Computed values

With r2SCAN, we obtain for YVO4 (I41/amd) an ion-clamped dielectric constant of 3.96.

Calculations on C14 ScFe2 (P63/mmc) with r²SCAN+D3 yield a magnetic moment of 1.13 Bohr magnetons per atom. In the lab, ScFe2 (P63/mmc) shows a net moment of 0.773 μB/atom (at 4 K, from magnetisation isotherms, on a powder).

Calculations on monoclinic ZrO₂ (No. 14) with rev-vdW-DF2 yield a calculated VBM–CBM gap of 3.60 eV. In the lab, it shows a band gap of 5.5 eV.

Calculations on Sr(OH)₂ (No. 62) with RPBE (remark: it relaxed far from the starting structure) yield a formation energy from the elements of -1.73 eV/atom. Experimentally, it has a formation enthalpy of -959 kJ/mol (298 K).

Calculations on CrB-type NbB (Cmcm) with rev-vdW-DF2 yield a longitudinal elastic wave velocity of 8.44 km/s, a shear-wave speed of 5.17 km/s and a θD of 754 K. In the lab, it shows a Debye temperature of 566 K (calorimetric, traces of Nb3B2, low-temperature specific heat).

Calculations on bismuthinite (Bi₂S₃) (No. 62) with r²SCAN+rVV10 yield a cohesive energy (Ec) of 3.32 eV/atom. Experimentally, it has a cohesive energy of 1393.7 kJ/mol (298.15 K, enthalpy of atomisation at 298 K).

Calculations on calcite-type VBO₃ with r²SCAN0 yield a calculated Eg (direct) of 4.30 eV.

Calculations on α-BaZn2As2 (Pnma) with vdW-DF2 yield a lattice constant a of 10.530 Å, a b lattice parameter of 4.417 Å and a unit-cell parameter c of 11.365 Å. As measured, it has a = 10.01, b = 4.246, c = 10.91 Å (diffraction, on the paper's own axes).

With B3LYP, we obtain for wurtzite-derived BeSiN₂ a lattice constant a of 4.987 Å, a b lattice parameter of 5.761 Å and a unit-cell parameter c of 4.689 Å. As measured, BeSiN2 (Pna21) has a = 4.977, b = 5.747, c = 4.674 Å (diffraction, on the paper's own axes).

Calculations on CsInCl₃ (No. 87) with vdW-DF-cx yield a lattice constant a of 16.895 Å and a unit-cell parameter c of 10.993 Å.

With r2SCAN, we obtain for KAl₃(SO₄)₂(OH)₆ (No. 166) a formation energy from the elements of -2.00 eV/atom. In the lab, KAl3(SO4)2(OH)6 (R-3m) shows a formation enthalpy of -2.0608 eV/atom (298.15 K).

Calculations on Sm2Mn3Sb4S12 (C2/m) with PBE+D3 (remark: D3 may have made this false; 4f moments left out) yield a spin moment per Mn atom of 3.95 μB.